At the PET-OMAD-S (machine-learned potential) level, Ga2ScN3 in P3m1 shows a volume of 12.3 Å³/atom.
According to MACE-MPA-0 (machine-learned potential), FeCo3 in P4/mmm (+1% biaxial strain in the (001) plane) (remark: doubtful: it relaxed to a cell whose proportions differ from the given one's by over 8%) has a volume of 11.4 Å³/atom.
According to SevenNet-l3i5 (machine-learned potential), cesium vanadium bromide (CsVBr<sub>3</sub>) in P6<sub>3</sub>/mmc (remark: not the ground state) has a volume of 34.3 Å³/atom. Experiment gives CsVBr3 (P63/mmc) a volume of 31.36 Å³/atom (diffraction).
According to r2SCAN meta-GGA, Ti<sub>2</sub>SiGe in P2/m has a volume of 15.2 Å³/atom.
At the DFT (PBE) level, ScAl3O6 in R3 shows a volume of 9.5 Å³/atom.
At the PET-MAD-S 1.6 (machine-learned potential) level, SiC in P3m1 shows a volume of 10.6 Å³/atom. When SiC (R3m) is measured, the volume is 10.33 Å³/atom (diffraction).
According to DFT (PBE), lithium iron fluoride (Li<sub>3</sub>FeF<sub>6</sub>) in R-3 has a volume of 10.9 Å³/atom.
According to rev-vdW-DF2, α-GeSe has a volume of 23.6 Å³/atom. In experiments on it, the volume is 22.91 Å³/atom (diffraction).